Computed values

* Bi₂F₈Fe (C2/m): r²SCAN+U+rVV10 volume 11.9 Å^3/atom
* AcCs₃Pm₂Te₆ (C2/m): r²SCAN+rVV10 volume 42.3 Å^3/atom
* AgTe₂ (P6₃/mmc): r²SCAN+rVV10 volume 30.6 Å^3/atom
* Br₆GePmTl (P312): r²SCAN+rVV10 volume 35.4 Å^3/atom
* USc2C3 (Immm): DFT (r2SCAN) volume 13.8 Å^3/atom
* Se₃Tl (Aea2): r²SCAN+rVV10 volume 28.1 Å^3/atom
* InYZr₂ (Cmcm): DFT (r2SCAN) volume 26.0 Å^3/atom
* S₄Ti₃ (C2/m): DFT (r2SCAN) volume 17.2 Å^3/atom
* Fe₂TiV (Fm-3m): DFT (r2SCAN) volume 13.1 Å^3/atom
* F₈Pu₃ (Pm-3m): DFT (r2SCAN) volume 17.1 Å^3/atom
* Li₄Np₃Se₈V (R-3m): DFT (r2SCAN) volume 23.0 Å^3/atom
* Ca2InSbO6 (P21/c): DFT (r2SCAN) volume 12.5 Å^3/atom
* Au₂Fr₂S₃ (C2/c): r²SCAN+rVV10 volume 31.5 Å^3/atom
* TlCa2AcSe4 (P2/m): r²SCAN+rVV10 volume 29.3 Å^3/atom
* Br₄Fr₅H (I4/mmm): r²SCAN+rVV10 volume 47.8 Å^3/atom
* Si₂TaTi₂ (P4/mbm): DFT (r2SCAN) volume 15.2 Å^3/atom
* Ba2IrIn6 (P-3m1): DFT (r2SCAN) volume 28.2 Å^3/atom
* Cs₅F₂O₄Ta (Amm2): r²SCAN+rVV10 volume 25.6 Å^3/atom
* Ba₂NpO₆V (C2/m): r²SCAN+U volume 14.6 Å^3/atom
* C20H40CuN6O6 (P-1): r²SCAN+rVV10 volume 7.5 Å^3/atom
* O₆SbYZr (P-31c): DFT (r2SCAN) volume 13.3 Å^3/atom
* CuF₄Ni (Pc): r²SCAN+U volume 11.1 Å^3/atom
* F₇KSnZr (Pmna): DFT (r2SCAN) volume 15.4 Å^3/atom [measured: volume 15.50 Å³/atom (diffraction)]
* ordered MnFe₂Ge₀.₂₅Si₀.₇₅ (R-3m): DFT (r2SCAN) volume 11.0 Å^3/atom
* B₉Cs₄Se₉ (P-1): r²SCAN+rVV10 volume 26.1 Å^3/atom [measured: volume 26.52 Å³/atom (diffraction)]
* La6Ga2ON (Fm-3m): r²SCAN+rVV10 volume 25.2 Å^3/atom
* AgRb₃S₂ (Ibam): r²SCAN+rVV10 volume 34.9 Å^3/atom
* HfMn₉Ta₂ (R-3m): DFT (r2SCAN) volume 14.5 Å^3/atom
* AsBa₄ISe₂ (P2/m): r²SCAN+rVV10 volume 38.2 Å^3/atom
* Ag₁₂Ga₃Sn (P4/mmm): DFT (r2SCAN) volume 17.4 Å^3/atom
* GeLa₂ (Pnma): DFT (r2SCAN) volume 31.5 Å^3/atom
* CdCl₂OPb (P2₁/c): DFT (r2SCAN) volume 23.0 Å^3/atom